Computed values

Crystal	Space group	Case	Functional	Result	expt.
Li3Cu	Pm-3m	on the lattice of Au3Cu	GGA-PBE	density of states within about 0.2 eV of the Fermi level 0.386 states/eV per atom; mean Fermi velocity 6.136 10⁵ m/s; Drude plasma energy (mean over directions) 5.652 eV; resistivity times mean free path, ρλ (mean over directions) 11.87 10⁻¹⁶ Ω m²	-
TaSiC2	P6_3mc, no. 186	-	GGA-PBE	density of states within about 0.2 eV of the Fermi level 0.367 states/eV per atom	-
3R-NbSe2	-	-	DFT-LDA	density of states within about 0.2 eV of the Fermi level 0.852 states/eV per atom; mean Fermi velocity 2.704 10⁵ m/s; Drude plasma energy (mean over directions) 3.092 eV; Drude plasma energy (in the basal plane) 3.452 eV; Drude plasma energy (along c) 2.202 eV; resistivity times mean free path, ρλ (mean over directions) 15.75 10⁻¹⁶ Ω m²	NbSe2 (P63/mmc): plasma energy 1.21 eV (along c, from the integrated optical conductivity, on a single crystal), plasma energy 2.71 eV (in the basal plane, conductivity sum rule to 8)
HfTa2Nb2C5	R-3m, no. 166	-4.5% biaxial strain in the (0001) plane	WC	density of states within about 0.2 eV of the Fermi level 0.308 states/eV per atom	-
WTiCSi	R3m, no. 160	-	r²SCAN+rVV10	density of states within about 0.2 eV of the Fermi level 0.692 states/eV per atom; mean Fermi velocity 3.887 10⁵ m/s	-
RuCu	P-6m2, no. 187	-	GGA-PBE	density of states within about 0.2 eV of the Fermi level 1.233 states/eV per atom; mean Fermi velocity 3.689 10⁵ m/s	-
VAlB4	Pmmm, no. 47	on the lattice of TaAlB4	WC	density of states within about 0.2 eV of the Fermi level 0.384 states/eV per atom	-
half-Heusler MnPtSn	F-43m, no. 216	at 3 GPa	GGA-PBEsol	density of states within about 0.2 eV of the Fermi level 0.594 states/eV per atom; mean Fermi velocity 5.096 10⁵ m/s; spin polarisation near the Fermi level -15.71 %; largest spin moment on one atom 3.502 μB	MnPtSn (cubic half-Heusler, F-43m) at ambient pressure: ordered moment 3.52 μB (for Mn, 2 K, powder neutron diffraction)